Calculated properties

With GW (G0W0 from PBEsol), we obtain for GaInY2O6 (P-6m2, #187) (at 6 gigapascals) a computed bandgap energy of 3.81 eV.
Calculations on tetragonal BTO (P4mm, #99) ((100) biaxial strain, ε = +1.5%) with HSEsol yield a computed bandgap energy of 3.25 eV. When BaTiO3 (P4mm) is measured, the band gap is 3.3 eV (n-type).
With GW (G0W0 from PBE), we obtain for cubic LAO ([110], [001] shear strain component = +2.25%) a computed bandgap energy of 4.53 eV. When unstrained LaAlO3 (perovskite, R-3c) is measured, the band gap is 5.6 eV.
With HSE03, we obtain for GaSc2N3 (P-3m1, #164) a computed bandgap energy of 1.50 eV.
With HSE06@PBE, we obtain for HfAl2PbO6 (P4/mmm, #123) (at 6 gigapascals) a computed bandgap energy of 3.48 eV.
Calculations on B3AlP2As2 (R3m, #160) with TPSS yield a computed bandgap energy of 0.00 eV.
Calculations on rutile (titania) ([001], [100] shear strain component = +3%) with GW (G0W0 from PBE) yield a computed bandgap energy of 3.09 eV. In the lab, unstrained TiO2 (rutile, P42/mnm) shows a band gap of 3.05 eV (298 K).
Calculations on hexagonal gallium(II) sulfide ((0001) biaxial strain, ε = -2.25%) with GW (G0W0 from PBE) yield a computed bandgap energy of 2.53 eV. As measured, unstrained GaS (P63/mmc) has a band gap of 2.55 eV (derivative of transmittance and reflectance spectra).
With PBEsol, we obtain for ferroelectric orthorhombic zirconium dioxide a computed bandgap energy of 3.84 eV. Experimentally, ZrO2 (phase not stated) has a band gap of 5.8 eV (gate oxide).
Calculations on Zn2STe (P3m1, #156) ((11-20) biaxial strain, ε = -1.5%) with LDA (remark: doubtful: the gap is so narrow that the bands may be crossed or inverted) yield a computed bandgap energy of 0.12 eV. Experiment gives unstrained ZnS0.5Te0.5 (alloy) a band gap of 2.36 eV.
With PBEsol, we obtain for spinel CdCr2S4 (Fd-3m) (+0.5% biaxial strain in the (001) plane) a computed bandgap energy of 0.42 eV. Experiment gives unstrained CdCr2S4 (Fd-3m) an optical gap of 1.57 eV (optical absorption edge at room temperature).
Calculations on LuNbO4 (lutetium niobate) (P-4m2, #115) (using the ScNbO4 cell parameters) with PBEsol yield a computed bandgap energy of 1.26 eV.
Calculations on AlTlPAs (Pmm2, #25) with HSE06 yield a computed bandgap energy of 0.85 eV.
With B3LYP, we obtain for InAl3P4 (P-43m, #215) ((001) biaxial strain, ε = +0.5%) a computed bandgap energy of 3.09 eV.
Calculations on Au2AsPO8 (C2, #5) ((001) biaxial strain, ε = +1%) with HSE06@PBE yield a computed bandgap energy of 3.48 eV.
With HSE06, we obtain for ScVBr6 (P-31m) a computed bandgap energy of 0.00 eV.
Calculations on TiMo3N2 (Imm2) (+1% biaxial strain in the (001) plane) with LDA yield a computed bandgap energy of 0.00 eV.
With GW (G0W0 from PBE), we obtain for GaInN2 (P-4m2, #115) ((001) biaxial strain, ε = -1%) a computed bandgap energy of 0.71 eV. In the lab, In0.5Ga0.5N (alloy, wurtzite, P63mc) shows a band gap of 1.75 eV (film, 295 K, optical absorption).
With r2SCAN, we obtain for Pt3ZrSi3Ge (Pm, #6) (at 8 gigapascals) a computed bandgap energy of 0.00 eV.
Calculations on HfPt2Se6 (P-3m1) with PBE yield a computed bandgap energy of 0.00 eV.
Calculations on SnZn2GeO6 (R3, #146) with PBE yield a computed bandgap energy of 1.58 eV.
Calculations on Bi2PbCd (P-4m2, #115) (at 2 gigapascals) with PBE yield a computed bandgap energy of 0.00 eV.
Calculations on orthorhombic barium chloride ((100) biaxial strain, ε = +1.5%) with HSE06@PBE yield a computed bandgap energy of 6.41 eV.
Calculations on In2Cu2S3Se (C2, #5) (+1% uniaxial deformation along [010]) with r²SCANh+D4 yield a computed bandgap energy of 0.92 eV. When CuInS1.5Se0.5 (alloy, I-42d) is measured, the band gap is 1.3 eV (film, spray pyrolysis).